| crystal | space group | case | functional | remark | result | lab value |
|---|---|---|---|---|---|---|
| U$_2$Pt$_2$In (100) surface | #136 | film thickness 11.1 Å | r2SCAN | - | calculated E$_g$ 0.00 eV | bulk U2Pt2In (P42/mnm): band gap = 0 eV (metallic, no gap) |
| NbO | Pm-3m | - | r2SCAN | - | near-Fermi-level density of states (DOS, window half-width ≈ 0.4 eV) 0.370 states/eV per atom | - |
| PdCuGa | I4mm | - | LDA | - | near-Fermi-level density of states (DOS, window half-width ≈ 0.2 eV) 0.351 states/eV per atom; mean magnitude of the group velocity on the Fermi surface 8.911 10⁵ m/s | - |
| TiPdGe | #186 | - | LDA | doubtful: it includes the strain energy of another functional's geometry | E$_f$ -0.69 eV/atom | - |
| SrIrGe$_3$ | #107 | - | r2SCAN | - | a 4.477 angstrom; unit-cell parameter c 10.10 angstrom; ρ$_{calc}$ 8.164 g cm⁻³; mean NN distance 2.608 angstrom; minimum nearest-neighbour distance 2.403 angstrom | - |
| SrLa$_2$Cu$_3$Ag$_3$ | #189 | - | rMS-RPBEl | doubtful: it includes the strain energy of another functional's geometry | alloy formation enthalpy from the P6/mmm parent compounds SrLa$_2$Cu$_6$ and SrLa$_2$Ag$_6$ 18.08 meV/atom | - |
| Y$_{10}$Sn$_3$As$_3$ | #189 | neutral V$_{\mathrm{As}}$ center, 32 atoms per supercell, pure elements as reference | PBEsol | - | defect formation enthalpy ΔH$_f$ 4.41 eV | - |
| NbS (niobium(II) sulfide) | #164 | O$_{\mathrm{S}}$ center, substitution level 1/18 | r2SCAN | - | energy of substitution -0.69 eV | - |
| Ti$_2$Pd$_2$In | - | (100) slab, ~11 Å thick, indexed on the ordered crystal's axes | HSE06 | - | calculated E$_g$ 0.00 eV | - |
| Hf$_2$S$_2$TeSe | - | nanosheet | rev-vdW-DF2 | - | ionization energy 5.56 eV | - |
| HgZn$_3$S$_3$Se (11$\bar{2}$0) surface | #160 | film thickness 3.9 Å | HSE06 | - | surface formation energy 0.24 J/m² | - |
| Rb$_2$NaMnF$_6$ | #139 | - | r2SCAN | - | largest atomic spin magnetic moment 3.435 Bohr magnetons | - |
| LaNbO4 | P2/c | neutral La vacancy, 24-atom cell | PBEsol | - | net spin magnetic moment per cell 3 Bohr magnetons; largest atomic spin magnetic moment 0.476 Bohr magnetons | - |
| NbAuAl | #187 | neutral V$_{\mathrm{Nb}}$ center, simulation box of 36 atoms | HSE06 | - | near-Fermi-level density of states (DOS, window half-width ≈ 0.4 eV) 0.388 states/eV per atom | - |
| Ti$_6$In$_2$N (10$\bar{1}$0) surface | #164 | film thickness 15.3 Å | HSE12s | - | near-Fermi-level density of states (DOS, window half-width ≈ 0.2 eV) 0.842 states/eV per atom | - |
| Mo$_2$CrRuN$_4$ | #164 | - | HISS | - | calculated E$_g$ 0.00 eV | - |
| MoPt$_2$Si$_3$ | #26 | Mn$_{\mathrm{Pt}}$ center (5-fold site), doped with 12.5% manganese | HSE06 | - | near-Fermi-level density of states (DOS, window half-width ≈ 0.4 eV) 0.177 states/eV per atom; spin polarization ratio near the Fermi energy -14.57 %; net spin magnetic moment per cell 3.471 Bohr magnetons; largest atomic spin magnetic moment 3.671 Bohr magnetons | - |
| RuCo$_3$CuAl$_3$ | #99 | Zn$_{\mathrm{Al}}$ center (next to 8 Al, 4 Co, 1 Cu and 1 Ru), substitution level 1/12 | PBEsol | - | near-Fermi-level density of states (DOS, window half-width ≈ 0.4 eV) 0.749 states/eV per atom; spin polarization ratio near the Fermi energy -38.10 %; net spin magnetic moment per cell 12.43 Bohr magnetons; largest atomic spin magnetic moment 1.654 Bohr magnetons | - |
| Sr2Pd2In3 | C2/m | - | r2SCAN | - | near-Fermi-level density of states (DOS, window half-width ≈ 0.4 eV) 0.486 states/eV per atom | - |
| Cr3Si-type Mo$_3$Sn | - | Cr$_{\mathrm{Mo}}$ center, substitution level 1/24 | HSE06 | doubtful: it includes the strain energy of another functional's geometry | energy of substitution 1.61 eV | - |
| YRh$_2$Ga$_2$ (100) surface | #129 | film thickness 6.3 Å | HSE06 | - | electron work function 4.19 eV | - |
| delafossite AgInO2 | R-3m | - | r²SCANh | - | calculated widest DOS gap near the Fermi level E$_F$ 1.509 eV; calculated gap between the highest occupied and lowest unoccupied levels 1.509 eV | band gap = 2.0 eV |
| Sn5SSe4 | C2/m | (100) surface, 18.1 Å film | MS-PBEl | doubtful: the cells may differ in a second way, such as a distortion that only some of them made, so their differences needn't come from the stated change | electron work function 4.25 eV | - |
| Ag3SI | R3 | - | HSE06 | - | calculated widest DOS gap near the Fermi level E$_F$ 1.612 eV; calculated gap between the highest occupied and lowest unoccupied levels 1.612 eV | Ag3SI (β, Pm-3m): optical gap = 1.11 eV (298 K, annealed, photoacoustic spectroscopy) |